Calculated properties

| formula | space group | experiment | functional | mean atomic volume [Å³ per atom] |
|---|---|---|---|---|
| YGa<sub>2</sub> | P6/mmm | volume = 21.10 Å³/atom (diffraction) | DFT-PBEsol | 20.2 |